{"compound": "Au3SF2", "space_group": "Immm", "system": "+1.6% uniaxial strain along [100]", "method": "HSE06+D3(BJ)", "computed bandgap [eV]": 0.00}
{"compound": "Pb3CdSnS5", "space_group": "R3m", "system": "-0.5% uniaxial strain along [0001]", "method": "DFT (PBEsol)", "remark": "without LO-TO splitting", "highest optical phonon frequency at Γ [cm^-1]": 242}
{"compound": "BSc2", "space_group": "P-3m1, #164", "system": "at the lattice parameters of Sc2C", "method": "HSE06+D3(BJ)", "computed bandgap [eV]": 0.00}
{"compound": "Si2S3O", "space_group": "C2", "system": "+2% biaxial strain in the (010) plane", "method": "DFT (PBEsol)", "remark": "without LO-TO splitting", "highest optical phonon frequency at Γ [cm^-1]": 919}
{"compound": "BeSe2Zn", "space_group": "P-4m2, #115", "method": "DFT (r2SCAN)", "mean atomic volume [Å^3/atom]": 19.9}
{"compound": "CuF3", "space_group": "C2/m, #12", "method": "LDA+U", "net magnetization [μB/atom]": 0.50}
{"compound": "RbAlPH", "space_group": "P63mc", "system": "+3% biaxial strain in the (0001) plane, other dimensions held", "method": "hybrid DFT (HSE06)", "computed smallest valence-to-conduction band gap at the same k-point [eV]": 3.249, "strain energy [meV atom⁻¹]": 14.31, "average in-plane stress (σ_xx + σ_yy)/2 (tensile > 0) [GPa]": 3.292}
{"compound": "Pt3S2Se3Te", "space_group": "Cm, #8", "method": "rev-vdW-DF2", "remark": "doubtful: it includes the strain energy of another functional's geometry", "ΔE_f [eV per atom]": -0.38}
{"compound": "ordered Ba0.5Ca0.5WS4", "space_group": "I-4, #82", "method": "DFT (r2SCAN)", "remark": "doubtful: the cell and its end members may not have kept one structure", "E_mix (ref. BaWS4 and CaWS4, both I41/a) [meV atom⁻¹]": 13.66}
{"compound": "PdPtTa2", "space_group": "Amm2, #38", "method": "DFT (r2SCAN)", "N(E) within ~0.2 eV of E_F [states/eV per atom]": 0.964, "average band velocity magnitude at E_F [10⁵ m/s]": 3.381, "intraband plasma frequency ω_p (isotropic average) [eV]": 4.706, "ρ_0λ averaged over transport directions [10⁻¹⁶ Ω m²]": 8.889}
{"compound": "Br2I2MnPb", "space_group": "C2/m, #12", "system": "at the lattice parameters of PbCdBr2I2", "method": "MACE-MPA-0+D3(BJ) (machine-learned potential)", "remark": "without LO-TO splitting", "highest optical phonon frequency at Γ [cm^-1]": 157}
{"compound": "Cu2GeS3", "space_group": "Imm2, #44", "method": "DFT (r2SCAN)", "mass density [g cm⁻³]": 4.474, "average distance from each atom to its closest neighbor [Å]": 2.247, "lattice parameter a [Å]": 3.750, "b-axis lattice constant [Å]": 11.10, "c lattice constant [Å]": 5.275, "mean distance d_avg of the 4 nearest atoms from the S site [Å]": 2.283, "expt.": "Cu2GeS3 (high-temperature, F-43m): density 4.45 g/cm³"}
{"compound": "Br3ClPt", "space_group": "Cc, #9", "method": "r2SCAN+D3(BJ)", "computed smallest valence-to-conduction band gap at the same k-point [eV]": 1.288}
{"compound": "SbSe3Tl3", "space_group": "R3m, #160", "method": "DFT (PBEsol)", "conduction-band effective mass [m₀]": 0.27}
{"compound": "AuTa2Zn", "space_group": "P4/mmm, #123", "method": "HSEsol", "θ_D from elastic constants [K]": 301.2}
{"compound": "S3Se3Sn2Zr", "space_group": "R3, #146", "method": "HSE06+D3(BJ)", "computed bandgap [eV]": 1.06}
{"compound": "Cs2KRbO4Cl2", "space_group": "Cm", "method": "MACE-MPA-0 (machine-learned potential)", "aggregate shear-wave velocity V_S [km s⁻¹]": 1.465, "θ_D from elastic constants [K]": 156.9}
{"compound": "ordered Mg0.5Zn0.5O", "space_group": "P4/mmm, #123", "method": "GLLB-SC", "computed bandgap [eV]": 3.29, "expt.": "Mg0.5Zn0.5O (alloy, P63mc): band gap 4.5 eV (film)"}
{"compound": "RhTaTi2", "space_group": "P4/mmm, #123", "method": "DFT (r2SCAN)", "lattice parameter a [Å]": 3.096, "c lattice constant [Å]": 6.675, "mass density [g cm⁻³]": 9.850, "average distance from each atom to its closest neighbor [Å]": 2.721}
{"compound": "cubic BP", "system": "[001] axis strained uniaxially by -2.4%", "method": "BLYP", "computed smallest valence-to-conduction band gap at the same k-point [eV]": 3.229, "expt.": "BP (F-43m): smallest direct gap 4.25 eV (film, photo- and electroreflectance)"}
{"compound": "Ba3S2Se", "space_group": "P-3m1, #164", "method": "hybrid DFT (HSE06)", "computed smallest valence-to-conduction band gap at the same k-point [eV]": 3.182}
{"compound": "CaLa2Se4", "space_group": "Fd-3m", "method": "MN15", "computed bandgap [eV]": 4.26}
{"compound": "CoNiS2", "space_group": "P-4m2, #115", "method": "r2SCAN+rVV10", "remark": "not the ground state", "ΔE_f [eV per atom]": -0.42}
{"compound": "ZrNbMn2", "space_group": "P4/mmm", "method": "DFT (PBEsol)", "N(E) within ~0.2 eV of E_F [states/eV per atom]": 0.817, "average band velocity magnitude at E_F [10⁵ m/s]": 3.656, "spin polarization near the Fermi level [%]": -18.68, "Hill shear modulus [GPa]": 74.26, "Hill Young's modulus E_H [GPa]": 197.8, "elastic modulus C11 [GPa]": 370.4}
{"compound": "NbPSiW", "space_group": "Imm2, #44", "method": "DFT (PBEsol)", "remark": "doubtful", "electron-phonon coupling strength λ": 0.078, "electron MFP at 300 K [nm]": 30.29}
{"compound": "ZrSn2SSe5", "space_group": "P3m1", "system": "on the lattice of TiSn2SSe5", "method": "r2SCAN+rVV10", "remark": "without LO-TO splitting", "highest optical phonon frequency at Γ [cm^-1]": 332}
{"compound": "In5N2PSb2", "space_group": "Cm, #8", "method": "SevenNet-l3i5 (machine-learned potential)", "mean atomic volume [Å^3/atom]": 24.5}
{"compound": "PbSc2SnO6", "space_group": "R3", "method": "hybrid DFT (HSE06)", "θ_D from elastic constants [K]": 444.5}
{"compound": "cubic CdS", "space_group": "F-43m, #216", "system": "[111] axis strained uniaxially by +1.6%", "method": "DFT (PBEsol)", "remark": "doubtful", "static dielectric constant ε_0": 10.0, "expt.": "unstrained CdS (hexagonal, P63mc): static permittivity 8.9 (single crystal)"}
{"compound": "AlHg2LiSe4", "space_group": "I-4, #82", "system": "+3% (110) biaxial strain", "method": "hybrid DFT (HSE06)", "computed bandgap [eV]": 1.56}
{"compound": "MoTi2", "space_group": "Fmmm, #69", "method": "DFT (r2SCAN)", "N(E) within ~0.2 eV of E_F [states/eV per atom]": 1.303, "average band velocity magnitude at E_F [10⁵ m/s]": 2.738, "intraband plasma frequency ω_p (isotropic average) [eV]": 4.648, "ρ_0λ averaged over transport directions [10⁻¹⁶ Ω m²]": 7.836}
{"compound": "ordered NaCaAs0.75P0.25", "space_group": "P-43m, #215", "method": "hybrid DFT (HSE06)", "remark": "doubtful: it includes the strain energy of another functional's geometry", "E_mix (ref. NaCaP and NaCaAs, both F-43m) [meV atom⁻¹]": 1.459}